Computed values

When the (10-10) face of Sc3FeIn3Ge2 [P-62m, no. 189] (slab thickness = 6.1 Å) is calculated with r²SCAN+SOC, the electronic density of states near the Fermi level (within about 0.2 eV) is 0.342 states/eV per atom, the maximum atom-resolved spin moment is 2.395 μ_B and the maximum absolute local orbital moment is 0.054 μ_B. We ran vdW-DF-C09 on a neutral Sn vacancy (site 2 of 7) in Sn7Ge9 [P3m1, no. 156] (in the germanium-rich limit, using a cell of 48 atoms) (remark: doubtful: it includes the strain energy of another functional's geometry) and found that its formation enthalpy is 1.91 eV. We ran DFT-PBEsol on MnFeGe [Pnma, no. 62] and found that its atomic volume is 12.7 A^3/atom. We ran DFT-PBEsol on the (010) surface of FeSb2 [Pnnm] (12.9 Å film) (remark: doubtful) and found that its electronic density of states near the Fermi level (within about 0.2 eV) is 0.742 states/eV per atom, its spin polarisation near the Fermi level is -16.38 % and its maximum atom-resolved spin moment is 1.702 μ_B. We ran DFT-PBEsol on the (100) face of Y5SiSe4 [I4/m, no. 87] (slab thickness = 9.0 Å) and found that its electronic density of states near the Fermi level (within about 0.2 eV) is 0.441 states/eV per atom. When Pd at the Ag position in ScAgGa [P-6m2, no. 187] (x_Pd = 25%) is calculated with DFT-PBEsol, the electronic density of states near the Fermi level (within about 0.4 eV) is 0.623 states/eV per atom. When In at the Al position (next to 2 P and 2 Sb) in Ga4Al2P3Sb3 [Cm, no. 8] (1 of 6 replaced) is calculated with DFT-r2SCAN, the substitution energy is 0.31 eV. We ran SCAN+rVV10 on CaV2O5 [P21/m, no. 11] and found that its calculated largest Eg near the Fermi energy is 1.930 eV and its calculated gap between the highest occupied and lowest unoccupied levels is 1.234 eV. When FePdNi2Pt [P1, no. 1] is calculated with DFT-r2SCAN, the density is 12.26 g/cm^3, the average nearest-neighbour interatomic distance is 2.526 angstrom, the cell length a is 4.561 angstrom, the unit-cell edge length b is 5.274 angstrom, the c lattice constant is 5.859 angstrom and the mean Ni–neighbor distance (12 nearest neighbors) is 2.617 angstrom. We ran MACE-MPA-0 (machine-learned potential) on Hf2ZrTiN4 [C2/m, no. 12] and found that its minimum optical phonon frequency ω_min at the Γ point (imaginary modes negative) is 95.57 1/cm. We ran SG4 on the (11-20) face of BaSr2Mg2In2 [R-3m, no. 166] (slab thickness = 10.4 Å) and found that its work function is 2.95 eV. When In8GaSi [P1, no. 1] is calculated with HISS, the electronic density of states near the Fermi level (within about 0.4 eV) is 0.378 states/eV per atom. When Au at the Ni position in Fe3Ni [I4/mmm, no. 139] (1 of 9 replaced) is calculated with DFT-PBEsol (remark: doubtful: two programs disagree under PBEsol), the electronic density of states near the Fermi level (within about 0.4 eV) is 1.277 states/eV per atom and the spin polarisation near the Fermi level is -13.43 %. When Ba2YInAg2S2Se4 [C2/m, no. 12] is calculated with MS0 (remark: doubtful: it includes the strain energy of another functional's geometry), the mixing enthalpy with respect to Cmcm BaYAgSSe2 and Cmcm BaInAgSSe2 is 1.176 meV atom⁻¹. When a neutral Ga vacancy (site 2 of 4) in Ga4AlSb5 [Cm, no. 8] (30-atom supercell, elemental reference states) is calculated with r²SCAN+rVV10 (remark: doubtful: it includes the strain energy of another functional's geometry), the formation enthalpy is 2.29 eV. When a neutral Al vacancy (4-fold site) in SrMgAl3 [I-4m2] (45-atom cell) is calculated with optB88-vdW, the electronic density of states near the Fermi level (within about 0.4 eV) is 0.360 states/eV per atom. Measurements on Mg2GeO4 (Fd-3m) find a volume of 10.01 Å³/atom (diffraction). When Mg2GeO4 [Pbam, no. 55] is calculated with MACE-MPA-0+D3(BJ) (machine-learned potential), the atomic volume is 9.9 A^3/atom. We ran DFT-HSE06 on TaNiPdAu [F222, no. 22] and found that its incompressibility is 223 GPa. When the (100) face of SrMg2PtIn [I4mm, no. 107] (slab thickness = 6.6 Å) is calculated with DFT-HSE06 (remark: doubtful: it includes the strain energy of another functional's geometry), the specific surface energy is 0.79 J/m^2. When Sb at the Bi position in Pd5ZnBi [P4/mmm, no. 123] (1 of 4 replaced) is calculated with DFT-HSE06, the substitution energy is -0.75 eV. We ran DFT-r2SCAN on VW8Mo4 [R-3m, no. 166] and found that its atomic volume is 15.6 A^3/atom. We ran DFT-r2SCAN on TaW4Al6 [Amm2, no. 38] and found that its atomic volume is 15.3 A^3/atom. We ran DFT-r2SCAN on the (110) face of Fe2Co3Pt5 [P4/mmm, no. 123] (slab thickness = 3.8 Å) and found that its electronic density of states near the Fermi level (within about 0.2 eV) is 0.832 states/eV per atom, its spin polarisation near the Fermi level is -64.24 % and its maximum atom-resolved spin moment is 3.449 μ_B. We ran DFT-PBEsol on Ga8N2As3PSb2 [C2] and found that its harmonic average of the effective mass of holes over crystal directions is 0.135 m_e and its mixing enthalpy with respect to I-42m Ga4NAs2Sb and I-42m Ga4NP2Sb is 1.040 meV atom⁻¹. When Sc substituting for Cd in CdCN2 [R-3m] (1 in 13) is calculated with optB86b-vdW (remark: doubtful: it includes the strain energy of another functional's geometry), the substitution energy is -3.56 eV. We ran DFT-PBEsol on the (100) face of rutile-type CrO2 (slab thickness = 6.6 Å) and found that its work function is 6.02 eV. When the (10-10) surface of ScRuSi [P-62m] (17.8 Å film) is calculated with DFT-HSE06, the electronic density of states near the Fermi level (within about 0.2 eV) is 0.218 states/eV per atom. When the (110) face of SnSiGe2 [Imm2, no. 44] (H-terminated 7.8 Å slab) is calculated with TASK, the electron affinity χ is 2.74 eV. We ran DFT-PBEsol on Sc2PdCuAl4 [Amm2, no. 38] and found that its electronic density of states near the Fermi level (within about 0.4 eV) is 0.370 states/eV per atom. When the (110) face of VMn2Zn [P4/mmm, no. 123] (slab thickness = 6.2 Å) is calculated with DFT-r2SCAN (remark: doubtful), the electronic density of states near the Fermi level (within about 0.2 eV) is 0.604 states/eV per atom, the spin polarisation near the Fermi level is -20.55 % and the maximum atom-resolved spin moment is 3.826 μ_B. We ran HISS on Zr4CN3 [P-3m1, no. 164] and found that its calculated VBM–CBM gap is 0.00 eV. We ran optB88-vdW on Zr4GaSnN2 [P-6m2, no. 187] and found that its electronic density of states near the Fermi level (within about 0.4 eV) is 0.420 states/eV per atom.